DFT results

Sn₂As₅ (No. 12) by DFT (r2SCAN) -> volume 27.4 Å³/atom
ordered Ga₀.₇₅Al₀.₂₅N (No. 121) by hybrid DFT (HSE06) -> volume 11.1 Å³/atom
Zr3TiPt4 (P1) by DFT (PBEsol) -> volume 18.0 Å³/atom
Zr5C4N (R-3m) by DFT (r2SCAN) -> volume 12.9 Å³/atom
Cd2AsI (Pmc21) by HSE06+D3 -> volume 31.8 Å³/atom
chalcopyrite BeSiN₂ (No. 122) by hybrid DFT (HSE06) -> volume 8.3 Å³/atom [experiment: BeSiN2 (Pna21): volume = 8.36 Å³/atom (diffraction)]
BiAsO3 (P21/c) by HSE06+D3 -> volume 14.6 Å³/atom
Na₂CrF₄ (No. 14) by r²SCAN+U -> volume 12.6 Å³/atom [experiment: volume = 12.92 Å³/atom (diffraction)]